BAl3P2As2 [Pmm2] / DFT (PBEsol) / polycrystalline longitudinal sound velocity: 6.899 km/s / speed of sound (shear waves, polycrystal): 3.890 km/s / ΘD (elastic): 481.3 K
Ti2GaN [R-3m], at 10 GPa / optB86b-vdW / atomic volume: 12.2 Å³ per atom
rhombohedral HfTiN2 [No. 166] / r2SCAN meta-GGA / average DOS within approximately ±0.4 eV of the Fermi level: 0.384 states/eV per atom
tetragonal BaAl2PtAu [No. 107] / HSE06 hybrid DFT / calculated VBM–CBM gap: 0.00 eV
trigonal SrMg2N2 [No. 164], -1% biaxial strain in the (0001) plane / r2SCAN meta-GGA / lowest zone-center optical phonon frequency (negative if imaginary): 140.2 cm-1 / average κL at 300 K: 12.51 W/m-K / basal-plane (⊥ c) lattice thermal conductivity at T = 300 K: 14.26 W/m-K / lattice contribution to the c-axis thermal conductivity at 300 K: 9.023 W/m-K / orientation-averaged phonon thermal conductivity at 300 K for isotopically pure material: 12.75 W/m-K
β-bismuth niobate / DFT-LDA / calculated VBM–CBM gap: 2.59 eV; vs measured: band gap = 3.36 eV (powder, diffuse reflectance)
tetragonal CsMg4PAs2 [No. 123], at 3 GPa / HSE06 hybrid DFT / atomic volume: 24.2 Å³ per atom
orthorhombic zinc tantalate (ZnTa2O6) [No. 44] / DFT-LDA / atomic volume: 11.7 Å³ per atom; vs measured: ZnTa2O6 (Pbcn): volume = 11.32 Å³/atom (diffraction)